{"formula": "tetragonal AgCuHgS4Sn", "sg": "I-4, no. 82", "case": "under biaxial strain of +0.5% in the (100) plane", "xc": "r2SCAN+D3(BJ)", "atomic volume [A^3/atom]": 22.6}
{"formula": "triclinic CdPb5S2Se4", "sg": "P1, no. 1", "xc": "r²SCAN", "remark": "doubtful: two programs disagree under PBEsol", "atomic volume [A^3/atom]": 27.8}
{"formula": "pseudocubic Si3P4", "sg": "P-43m", "case": "-0.75% biaxial strain in the (110) plane", "xc": "MACE-MPA-0+D3(BJ) (machine-learned potential)", "atomic volume [A^3/atom]": 18.0}
{"formula": "antiperovskite Sc3InN", "sg": "Pm-3m", "case": "-3.6% uniaxial strain along [110]", "lab value": "unstrained Sc3InN (Pm-3m): volume 17.60 Å³/atom (diffraction)", "xc": "PET-OMat-S (machine-learned potential)", "atomic volume [A^3/atom]": 17.5}
{"formula": "rhombohedral ordered ScZn0.75Mg0.25", "sg": "R-3m, no. 166", "xc": "optPBE-vdW", "atomic volume [A^3/atom]": 19.8}
{"formula": "orthorhombic Ba2Cl2SiSr", "sg": "Immm, no. 71", "xc": "optB88-vdW", "atomic volume [A^3/atom]": 34.9}
{"formula": "orthorhombic Ga2NbZr3", "sg": "Fmm2, no. 42", "xc": "r²SCAN", "atomic volume [A^3/atom]": 19.4}
{"formula": "triclinic AgCd2CuGa2Se6", "sg": "P1, no. 1", "xc": "LDA", "atomic volume [A^3/atom]": 24.1}
{"formula": "tetragonal Al2Ni3Zn", "sg": "P4/mmm, no. 123", "xc": "GGA-PBEsol", "atomic volume [A^3/atom]": 11.6}
{"formula": "rhombohedral AgCaZn2", "sg": "R3m, no. 160", "xc": "LDA", "atomic volume [A^3/atom]": 19.3}
{"formula": "α-Ti", "case": "uniaxial [0001] strain of -2%", "lab value": "unstrained Ti (P63/mmc): volume 17.66 Å³/atom (diffraction)", "xc": "MS-PBEl", "atomic volume [A^3/atom]": 17.3}
{"formula": "In2Al2N3As", "sg": "Pmm2", "xc": "GGA-PBEsol", "atomic volume [A^3/atom]": 15.3}
{"formula": "orthorhombic Cs2HfSe3", "sg": "Cmcm, no. 63", "xc": "HSE", "atomic volume [A^3/atom]": 38.0}
{"formula": "cinnabar-type CdTe", "lab value": "CdTe (F-43m): volume 34.01 Å³/atom (diffraction)", "xc": "LDA", "atomic volume [A^3/atom]": 29.5}
{"formula": "monoclinic Ge2SSbScSe4", "sg": "Cm, no. 8", "xc": "PET-OMat-S (machine-learned potential)", "atomic volume [A^3/atom]": 25.3}
{"formula": "cubic MgPtSi", "sg": "F-43m, no. 216", "xc": "PBEsol+SOC", "atomic volume [A^3/atom]": 17.2}
{"formula": "Cd3HgS2Se2", "sg": "R3m", "case": "+1% biaxial strain in the (10-10) plane", "xc": "Stillinger-Weber (force field)", "atomic volume [A^3/atom]": 26.6}
{"formula": "orthorhombic ordered Al0.8Ga0.2N", "sg": "Immm, no. 71", "xc": "GGA-PBEsol", "atomic volume [A^3/atom]": 8.5}
{"formula": "BaP3", "sg": "C2/m", "xc": "r²SCAN", "atomic volume [A^3/atom]": 25.0}
{"formula": "monoclinic PbSe", "sg": "P2_1/m, no. 11", "case": "at a pressure of 1.5 GPa", "lab value": "PbSe (Fm-3m) at ambient pressure: volume 28.71 Å³/atom (diffraction)", "xc": "r²SCAN", "atomic volume [A^3/atom]": 31.4}
{"formula": "Au2AgZn", "sg": "P4/mmm", "case": "at 8 GPa", "xc": "HSE", "atomic volume [A^3/atom]": 15.8}
{"formula": "cubic F6KTa", "sg": "Fm-3m, no. 225", "xc": "MS2", "atomic volume [A^3/atom]": 23.8}
{"formula": "tetragonal Cr3Sb8W", "sg": "P422, no. 89", "case": "under biaxial strain of -1.2% in the (110) plane", "xc": "r²SCAN", "atomic volume [A^3/atom]": 21.5}
{"formula": "tetragonal Ca6Cd3Ga2Mg", "sg": "I4mm, no. 107", "xc": "GGA-PBEsol", "atomic volume [A^3/atom]": 26.1}